Computed values

* F2Hg [Fm-3m]: LAK volume 14.7 Å³ per atom; vs experiment: volume = 14.17 Å³/atom (diffraction)